Crystal; Symmetry; System; Functional; Remark; Magnetic moment per atom [μB per atom]; experiment
C4H12Br4FeAs; F-43m; strained +4.5% in shear between [001] and [110]; HSE06+D3; -; 0.2; -
B20 chromium monogermanide; -; -; TASK; -; 1.0; -
CrCs4S4; I-42m; -; MS2; -; 0.2; -
AlNdSi2; P-3m1; -; DFT-r2SCAN; -; 0.8; -
SbRuO3; Pm-3m; -; DFT-PBEsol; doubtful; 0.2; -
AgCuCo6; Pmm2; P = 2.5 GPa; DFT-HSE06; doubtful: the cells may be in different spin or electronic states, so their differences needn't come from the stated change; 1.5; -
ReTiS4; P-3m1; -; rev-vdW-DF2; -; 0.0; -
inverse Heusler CoMn2Ge; F-43m; ε_biax = -2.25% in the (001) plane; WC; -; 0.8; unstrained CoMn2Ge (F-43m): saturation moment per atom = 0.7475 μB (polycrystal, 5 K, SQUID)